{"formula": "Ge4S2SeTe", "sg": "Pm, #6", "xc": "rVV10", "atomic volume [A^3/atom]": 25.0}
{"formula": "HfTi2N3", "sg": "R32, #155", "xc": "SevenNet-0 (machine-learned potential)", "atomic volume [A^3/atom]": 10.6}
{"formula": "MgCdZn2O4", "sg": "Pm, #6", "xc": "MACE-MPA-0+D3(BJ) (machine-learned potential)", "atomic volume [A^3/atom]": 13.1}
{"formula": "ScNbO4", "sg": "Cmc21", "xc": "DFT-LDA", "atomic volume [A^3/atom]": 12.3}
{"formula": "ordered Hf0.5Zr0.5N", "sg": "P4/mmm, #123", "xc": "DFT (PBE)", "atomic volume [A^3/atom]": 11.9}
{"formula": "Ge3SeS5", "sg": "C2, #5", "xc": "DFT (PBE)", "atomic volume [A^3/atom]": 30.7}
{"formula": "cubic double perovskite caesium silver indium bromide", "xc": "SevenNet-l3i5 (machine-learned potential)", "atomic volume [A^3/atom]": 35.4}
{"formula": "Ag5PS4Cl2", "sg": "Amm2", "xc": "DFT (PBEsol)", "atomic volume [A^3/atom]": 20.5, "observed": "volume 21.53 Å³/atom (diffraction)"}
{"formula": "CdHgZn2SeS3", "sg": "Pm, #6", "xc": "DFT (PBEsol)", "atomic volume [A^3/atom]": 22.8}
{"formula": "Nb4NiSi", "sg": "P4/mcc, #124", "xc": "DFT (PBEsol)", "atomic volume [A^3/atom]": 15.6}
{"formula": "wurtzite indium(III) arsenide", "xc": "PET-OMAD-S (machine-learned potential)", "atomic volume [A^3/atom]": 28.3, "observed": "InAs (F-43m): volume 27.79 Å³/atom (diffraction)"}
{"formula": "ordered Ga0.5In1.5O3", "sg": "Pm, #6", "xc": "MACE-MPA-0 (machine-learned potential)", "atomic volume [A^3/atom]": 13.0}